DFT results

Within DFT-PBEsol, CaMg2Bi2 (P-3m1) (+0.5% biaxial strain in the (0001) plane) is found to have a volume of 30 Å^3/atom. Experimentally, unstrained CaMg2Bi2 (P-3m1) has a volume of 29.57 Å³/atom (173 K, diffraction). Au7Ag3Sn2Bi3 (P3m1) (at 4.5 GPa) was studied in TPSS, where its electronic DOS in a window of about ±0.4 eV centered on the Fermi energy equals 0.341 states/eV per atom. TaSe2 (P6_3/mmc) was studied in rev-vdW-DF2, where its electronic DOS in a window of about ±0.2 eV centered on the Fermi energy equals 0.824 states/eV per atom. Within DFT-PBEsol, ScGaN2 (P-3m1) is found to have a density ρ of 5.741 g/cm3, an average nearest-neighbour interatomic distance of 2.169 Å, a lattice constant a of 3.089 Å, a c of 14.99 Å and a mean distance d_avg of the 6 nearest atoms from the Ga site of 2.149 Å. Within WC, LuGaO3 (C2/m) is found to have an effective mass of electrons of 0.33 m_e. α-PbO2-type SnO2 (Pbcn) (+1% biaxial strain in the (010) plane) was studied in DFT-PBEsol, where its lowest zone-center optical phonon frequency (negative if imaginary) equals 133.6 cm⁻¹. Zn2SSe (P3m1) (+3% biaxial strain in the (0001) plane, other dimensions held) was studied in AM05, where its theoretical smallest direct gap equals 1.561 eV. Rb3ZnCl5 (I4/mcm) was studied in PET-OMat-S (machine-learned potential), where its modulus of rigidity (Hill average) equals 6.51 GPa, its VRH Young's modulus equals 16.63 GPa, its elastic modulus C11 equals 17.31 GPa, its elastic modulus C12 equals 7.97 GPa, its elastic modulus C13 equals 10.40 GPa and its elastic modulus C33 equals 21.02 GPa.